Computed values

KYSiS4 in P21 by PBEsol ΔSCF, scaled to measurement => estimated E_abs (Ce³⁺, lowest 4f→5d) 2.90 eV
Mn4Co5Ga in P4/mmm by r2SCAN+rVV10 => density 8.46 g/cm³, energy above the convex hull of competing phases 56 meV per atom, cohesion energy 4.34 eV per atom, DOS(EF) 0.62 per eV per atom